Simulation summary

AgLiNb2O6 (space group R3) by WC -> formation energy -2.32 eV/atom
Ga6NP3Sb2 (space group P3m1) by MACE-MPA-0 (machine-learned potential) -> volume 21.9 Å³/atom
Zn4SiGe3N8 (space group P1) by r2SCAN+D3(BJ) -> volume 11.5 Å³/atom
NiAs2O6 (space group P-31m) by SevenNet-0 (machine-learned potential) -> volume 10.2 Å³/atom
LuGaAl2O6 (space group C2/m) by r²SCAN -> electron effective mass 0.39 m_e
CdZn3S4 (space group P3m1), +2.4% uniaxial strain along [0001], other dimensions held by PBEsol0 -> calculated smallest direct gap 3.011 eV [measured: Cd0.25Zn0.75S (alloy, P63mc): band gap = 3.2 eV (film, optical absorption)]
NaY2CuS4 (space group Cmcm), +0.75% uniaxial strain along [001] by MACE-MPA-0+D3(BJ) (machine-learned potential) -> volume 21.0 Å³/atom
Ge2SbInTe5 (space group P3m1), biaxial ε_∥ = +2.4%, (0001) plane by PBEsol -> density of states within about 0.4 eV of the Fermi level 0.259 states/eV per atom
HgPbSTe (space group R3m) by PBEsol -> density of states within about 0.2 eV of the Fermi level 0.247 states/eV per atom, mean Fermi velocity 4.973 10⁵ m/s
In5GaAs6 (space group P-4m2), P = 1 GPa by PBEsol -> lowest optical phonon at the zone centre (negative if imaginary) 40.13 cm⁻¹
SrPbTi2O6 (space group Pmn2_1) by SevenNet-l3i5 (machine-learned potential) -> formation energy -2.72 eV/atom
TaVN (space group P3m1) by PET-OMAD-S (machine-learned potential) -> shear modulus (Hill average) 94.62 GPa, Young's modulus (Hill average) 251.8 GPa, elastic constant C11 409.4 GPa, elastic constant C12 140.9 GPa, elastic constant C13 183.3 GPa, elastic constant C33 394.8 GPa
Ga3Al3Sb3Bi2As (space group Cm), P = 3 GPa by LDA -> hole mass (harmonic mean over directions) 0.123 m_e
In3Ga2N3As2 (space group Imm2) by PBE -> formation energy 0.02 eV/atom
EuSe (space group Fm-3m), on the lattice of EuS by PBEsol -> mean Fermi velocity 1.867 10⁵ m/s, largest spin moment on one atom 6.514 μB [measured: unstrained EuSe (NaCl type, Fm-3m): ordered moment = 6.96 μB (for Eu, extrapolated to 0 K)]
FePt2Pd (space group P4/mmm) by PET-OMat-S (machine-learned potential) (remark: not the ground state) -> bulk modulus 183 GPa